First-principles data

crystal & symmetry & system & method & theoretical bandgap [eV] & observed \\
\hline
alpha-GaPO4 & P3121 & - & HSE06 & 6.66 & band gap = 7.1 eV \\
BiRhS & P213 & - & HSE06 & 0.98 & - \\
MgK$_{2}$GeTe$_{4}$ & I$\bar{4}$2m & - & HSE06 & 1.21 & - \\
B3 ZnO & - & - & r2SCAN & 1.13 & band gap = 3.27 eV (zinc blende) \\
W$_{2}$ZrO$_{8}$ & C2/c & - & DD-r2SCANH with spin-orbit coupling & 5.85 & W2ZrO8 (P213): band gap = 4.0 eV (powder) \\
Sc8Ga4C3N & R-3m & no spin & r2SCAN & 0.00 & - \\
Ga$_{15}$BiTe$_{8}$Se$_{32}$ & I$\bar{4}$ & - & HSEsol & 1.77 & - \\
Nb$_{5}$TiC$_{5}$ & C2/m & - & r2SCAN & 0.00 & - \\
Ag$_{8}$PtB$_{7}$C$_{32}$N$_{32}$ & Cm & - & PBE0 & 1.87 & - \\
Bi$_{2}$Ag$_{3}$Rb$_{3}$ & R$\bar{3}$m & - & r2SCAN+rVV10 & 1.28 & - \\
AlAg$_{2}$BO$_{4}$ & I$\bar{4}$ & - & HSE06 & 2.48 & - \\
calcium ferrite-type CaAl2O4 & Pnma & - & HSE06 & 6.76 & - \\
NbV15Si8O56 & R3 & - & HSE06 & 3.92 & - \\
CdSbP & C2 & - & HSE06 & 0.71 & - \\
WCaO$_{4}$ & I4$_{1}$/a & - & HSE06 & 5.66 & - \\
CNSF$_{5}$ & Pnma & - & HSE06 & 7.69 & - \\